DFT results

[r2SCAN meta-GGA] intermetallic Mg3Sc4Hf (space group P4/mmm), (110)-oriented surface, 4.5 Å thick: specific surface energy = 1.15 J/m^2
[r2SCAN meta-GGA] hafnium zirconium titanium silicide (HfZrTi2Si8) (space group Pm): density of electronic states g(E) within roughly 0.4 eV on either side of the Fermi level = 0.258 states/eV per atom
[HSE06 hybrid DFT] AlGa3P2Sb2 (space group Pm): calculated largest spacing between adjacent energy levels near the Fermi level = 0.565 eV, calculated HOMO-LUMO energy gap ΔEHL = 0.565 eV
[DFT (PBEsol)] intermetallic ScRh4Ga3 (space group R-3m): second-order elastic constant C33 = 336.1 GPa, second-order elastic constant C44 = 73.47 GPa, VRH Poisson's ratio = 0.321, longitudinal wave velocity of the polycrystalline aggregate = 5.555 km/s, polycrystalline transverse sound velocity = 2.853 km/s, Debye temperature from elastic constants = 395.0 K
[DD-RSH-CAM] CaO5Si2 (space group P-1), Fe dopant on a Si site (site 5 of 5), substituted fraction x = 1/8 (remark: doubtful): calculated largest spacing between adjacent energy levels near the Fermi level = 4.220 eV
[DFT (PBEsol)] LaScNi10 (space group Pmmm), neutral La-on-Ni antisite (site 1 of 5), 24-atom cell: density of electronic states g(E) within roughly 0.4 eV on either side of the Fermi level = 1.067 states/eV per atom, near-EF spin polarization = -8.12 %, total magnetic moment per cell = 1.526 μB, largest atomic spin magnetic moment = 0.149 μB
[HSE12s] chalcopyrite CuInSe2, Ni dopant on a Cu site, substituted fraction x = 1/8: calculated largest spacing between adjacent energy levels near the Fermi level = 0.760 eV, calculated HOMO-LUMO energy gap ΔEHL = 0.760 eV, total magnetic moment per cell = 1.001 μB, largest atomic spin magnetic moment = 0.960 μB; vs measured: undoped CuInSe2 (chalcopyrite, I-42d): band gap 1.05 eV
[r2SCAN meta-GGA] COTi2, (110) slab, thickness ≈ 8 Å, Ni substituted for the outermost Ti: calculated energy band gap = 0.00 eV
[LAK] Pb3S3Se2Sn2 (space group Cm), I dopant on a Se site (next to 6 Pb), substituted fraction x = 1/6 (remark: doubtful: it includes the strain energy of another functional's geometry): energy of substitution = 0.28 eV
[DFT-LDA] Fe2Pt5Ni3 (space group P4/mmm): density of electronic states g(E) within roughly 0.4 eV on either side of the Fermi level = 1.415 states/eV per atom, near-EF spin polarization = 5.92 %, largest atomic spin magnetic moment = 2.544 μB
[PBEsol+SOC] epsilon-Ti2N (space group P42/mnm), Ce substituting for Ti, 12.5% Ce: density of electronic states g(E) within roughly 0.4 eV on either side of the Fermi level = 0.862 states/eV per atom
[SG4] YSc3Sb3Te (space group Amm2) (remark: doubtful: it includes the strain energy of another functional's geometry): E_form = -1.08 eV per atom
[r2SCAN meta-GGA] strontium iridium silicide (SrIrSi3) (space group Fmm2): a-axis lattice constant = 6.054 Å, cell parameter along the b axis = 6.076 Å, c lattice constant = 9.929 Å, density = 6.621 g/cm^3, nearest-neighbor distance averaged over all atoms = 2.551 Å, average nearest-neighbor distance for silicon atoms = 2.398 Å
[r2SCAN meta-GGA] Ti5Ru (space group P63/mmc): density of electronic states g(E) within roughly 0.4 eV on either side of the Fermi level = 1.323 states/eV per atom
[DFT (PBEsol)] vanadium molybdenum niobium sulfide (VMoNbS6), two-dimensional structure: density of electronic states g(E) within roughly 0.4 eV on either side of the Fermi level = 0.441 states/eV per atom
[MACE-MPA-0 (machine-learned potential)] intermetallic WRu5 (space group P-62m): bulk modulus B = 366 GPa
[DFT (PBEsol)] BrCl3PdTl2 (space group Amm2), Cd dopant on a Tl site, substituted fraction x = 1/8: energy of substitution = 0.97 eV
[r2SCAN meta-GGA] Hf3Ge2 (space group P4/mbm), Pd substituting for Ge, 1 in 12: energy of substitution = 1.07 eV
[HSE06 hybrid DFT] CdP2 (space group Pna21), Li substituting for P (site 1 of 2), 1 in 16: calculated largest spacing between adjacent energy levels near the Fermi level = 1.514 eV, calculated HOMO-LUMO energy gap ΔEHL = 1.514 eV; vs measured: undoped CdP2 (P43212): band gap 2.02 eV (single crystal, 293 K)
[r2SCAN meta-GGA] MgNi (space group P63/mmc), neutral Mg-on-Ni antisite, 36-atom cell: mean outward displacement of first-shell atoms from the defect site = 0.082 Å, largest displacement magnitude among host-lattice atoms = 0.142 Å
[SOGGA] RhCo (space group P-3m1), (10-10) surface, 6.8 Å film: magnetization M = 0.90 μ_B/atom
[r2SCAN meta-GGA] zirconium tantalum platinum germanide (ZrTa3Pt2Ge4) (space group Cm): density of electronic states g(E) within roughly 0.4 eV on either side of the Fermi level = 0.349 states/eV per atom, Hill-averaged shear modulus GH = 46.06 GPa, aggregate Young's modulus Y (VRH) = 127.4 GPa, VRH Poisson's ratio = 0.383, longitudinal wave velocity of the polycrystalline aggregate = 4.325 km/s, polycrystalline transverse sound velocity = 1.885 km/s
[HSE06+D3] Bi3SbS2Te4 (space group Pm): calculated energy band gap = 0.66 eV
[r2SCAN meta-GGA] scandium hafnium nitride (ScHfN) (space group P3m1): E_form = -1.36 eV per atom
[HSE06 hybrid DFT] copper indium sulfide (CuInS2) (space group Pna21), (010)-oriented surface, 7.7 Å thick: nearest-neighbor distance averaged over all atoms = 2.319 Å, slab thickness between the outermost nuclei = 6.355 Å, closest atom–atom distance = 2.234 Å
[DFT (PBEsol)] intermetallic MnPt2Cu6 (space group C2/m), (100)-oriented surface, 5.3 Å thick (remark: not the ground state): magnetization M = 0.49 μ_B/atom
[r2SCAN meta-GGA] intermetallic CoAl2 (space group P4/mmm), Sn dopant on an Al site, substituted fraction x = 1/16: density of electronic states g(E) within roughly 0.4 eV on either side of the Fermi level = 0.428 states/eV per atom
[AM05] m-O2Zr, Si dopant on an O site (3-fold site), substituted fraction x = 1/16: calculated largest spacing between adjacent energy levels near the Fermi level = 1.821 eV, calculated HOMO-LUMO energy gap ΔEHL = 0.953 eV; vs measured: undoped O2Zr (P21/c): band gap 5.5 eV
[DFT-LDA] magnesium lanthanum oxide (MgLa2O4) (space group Cmce), (110)-oriented surface, 5.0 Å thick: calculated energy band gap = 2.94 eV
[HSEsol] cesium silver chloride (Cs2AgCl7) (space group C2/m), neutral vacant Cl site (4-fold site), simulation box of 30 atoms: total magnetic moment per cell = 1 μB
[OFR2] intermetallic ScIrSn (space group P4/nmm): density of electronic states g(E) within roughly 0.4 eV on either side of the Fermi level = 0.381 states/eV per atom
[HSE06 hybrid DFT] intermetallic CaAgBi (space group Cmc21): calculated energy band gap = 0.18 eV